Calculated properties

LDA predicts that Nb₅HfN₆ (#187) (+1.2% uniaxial strain along [11-20]) has a density of states within about 0.4 eV of the Fermi level of 0.249 states/eV per atom.
WC gives a 2D slab of Bi₂SeTe₂ a calculated band gap of 1.0 eV.
WC predicts that fcc Tl has a density of states within about 0.2 eV of the Fermi level of 0.545 states/eV per atom and a mean Fermi velocity of 11.54 10⁵ m/s.
In the lab, SrS (Fm-3m) shows a band gap of 4.1 eV. HSE03 gives rock-salt SrS (#225) a calculated band gap of 3.2 eV.
GGA-PBE predicts that Ge₄Si₃ (#160) (-1.2% biaxial strain in the (0001) plane) has an energy relative to the unstrained cell of 3.645 meV/atom and a mean in-plane stress, positive in tension of -2.230 GPa.
GGA-PBE gives ordered Sn₀.₂Si₀.₈C (#160) a mean electron mass of 0.34 m_e.
r²SCAN gives TiWN2 (Pmm2) a shear modulus (Hill average) of 258.9 GPa, a Young's modulus (Hill average) of 622.5 GPa, a Poisson's ratio (Hill average) of 0.202, a longitudinal speed of sound in a polycrystal of 7.972 km/s, a transverse speed of sound in a polycrystal of 4.872 km/s and an elastic Debye temperature of 746.3 K.
GGA-PBE gives ordered In₀.₂₅Ga₀.₂₅Al₀.₅Sb (#115) an elastic constant C33 of 69.21 GPa and an elastic constant C44 of 32.61 GPa.
As measured, unstrained Ir2Ag3LiO6 (C2/m) has a volume of 12.60 Å³/atom (298 K, diffraction). GGA-PBE predicts that Ir₂Ag₃LiO₆ (#12) (-2% uniaxial strain along [010]) has a volume of 13 Å³/atom.
PBE+D4 gives HgBa (#221) a density of states within about 0.2 eV of the Fermi level of 0.695 states/eV per atom and a mean Fermi velocity of 6.711 10⁵ m/s.
GGA-PBE gives Fe₉LaSi₄ (#140) an energy of formation of -0.4 eV/atom.
GGA-PBE predicts that CdGe₂SiS₅ (#8) has a density of 3.954 g/cm³, a mean distance to the nearest neighbour of 2.393 Å, a lattice constant a of 11.71 Å, a lattice constant b of 5.351 Å, a lattice constant c of 8.261 Å and a β of the conventional cell of 133.7 °.
rigid-ion Morse (force field) predicts that antiferrodistortive TiSrO₃ (-0.75% biaxial strain in the (001) plane) (remark: doubtful) has an energy relative to the unstrained cell of 1.095 meV/atom and a mean in-plane stress, positive in tension of -1.976 GPa.
GGA-PBEsol gives YErV2O8 (I-4) (-1.5% biaxial strain in the (001) plane) a net moment of 0.2 μB/atom.
rev-vdW-DF2 predicts that ScBN2 (P-6m2) (on the lattice of AlBN2) has a density of states within about 0.2 eV of the Fermi level of 0.404 states/eV per atom.
GGA-PBE predicts that MgSnCd₂Se₄ (#25) has a density of 4.201 g/cm³, a mean distance to the nearest neighbour of 2.656 Å, a lattice constant a of 4.320 Å, a lattice constant b of 9.884 Å, a lattice constant c of 6.330 Å and a mean distance from the Se site to its first shell of neighbours of 2.725 Å.
GGA-PBE predicts that In3AlN4 (P3m1) has an elastic constant C33 of 241.9 GPa, an elastic constant C44 of 49.17 GPa, a Poisson's ratio (Hill average) of 0.304, a Vickers hardness (empirical estimate) of 8.616 GPa, a longitudinal speed of sound in a polycrystal of 5.856 km/s and a transverse speed of sound in a polycrystal of 3.105 km/s.
GGA-PBE gives FeRb₄SbCl₁₂ (#123) (-2% biaxial strain in the (001) plane) a net moment of 0.3 μB/atom.
GGA-PBE predicts that Ru₃Re (#194) (+1.5% biaxial strain in the (10-10) plane) has a density of states within about 0.2 eV of the Fermi level of 0.713 states/eV per atom.
GGA-PBE predicts that ordered Hf₀.₅Ti₀.₅ (#221) has an energy of formation of 0.1 eV/atom.
MACE-MPA-0 (machine-learned potential) gives Zn3Ge2 (P4/mbm) (remark: without LO-TO splitting) a top optical phonon of 184 cm-1.
GGA-PBE predicts that In₂ZnGd₂Li (#187) has a density of states within about 0.2 eV of the Fermi level of 0.735 states/eV per atom, a spin polarisation near the Fermi level of -18.16 % and a largest spin moment on one atom of 6.922 μB.
SevenNet-0 (machine-learned potential) predicts that Ti₃NiLa₂O₁₀ (#119) (+1.5% biaxial strain in the (110) plane) has a volume of 13 Å³/atom.
LDA gives Zn₂MgSe₃ (#156) a lowest optical phonon at the zone centre (negative if imaginary) of 24.02 cm⁻¹.
PET-OMat-S (machine-learned potential) gives Co2HfSi2 (I4/mmm) a volume of 13 Å³/atom.
When unstrained Ta3AlC2 (P63/mmc) is measured, the volume is 13.32 Å³/atom (293 K, diffraction). GGA-PBEsol predicts that Ta3AlC2 (P63/mmc) (-1% biaxial strain in the (0001) plane) has a volume of 13 Å³/atom.
r²SCAN gives GdPtHgMg (F-43m) (at 3 GPa) a density of states within about 0.2 eV of the Fermi level of 0.531 states/eV per atom, a spin polarisation near the Fermi level of -0.64 % and a largest spin moment on one atom of 7.078 μB.
GGA-PBEsol predicts that SiGe5N8 (Pm) (+2.25% shear strain between [010] and [001]) has a calculated smallest direct gap of 2.507 eV.
MACE-MPA-0 (machine-learned potential) gives TlScCs₂Cl₆ (#225) (-0.8% biaxial strain in the (001) plane) an energy relative to the unstrained cell of 0.695 meV/atom and a mean in-plane stress, positive in tension of -0.402 GPa.
In the lab, AlFe2B2 (Cmmm) shows a = 2.926, b = 11.032, c = 2.868 Å (powder XRD, on the paper's own axes). GGA-PBE gives AlFe₂B₂ MAB phase a lattice constant a of 2.915 Å, a lattice constant b of 11.02 Å, a lattice constant c of 2.853 Å, a density of 5.809 g/cm³, a mean distance to the nearest neighbour of 2.011 Å and a shortest distance from Al to its first shell of neighbours of 2.274 Å.
PET-OMAD-S (machine-learned potential) predicts that ordered HgZnAsBr₀.₅Cl₀.₅ (#156) has a volume of 26 Å³/atom.
SevenNet-0 (machine-learned potential) predicts that Zn₃O₄ (#227) has a longitudinal speed of sound in a polycrystal of 5.817 km/s, a transverse speed of sound in a polycrystal of 2.307 km/s and an elastic Debye temperature of 347.9 K.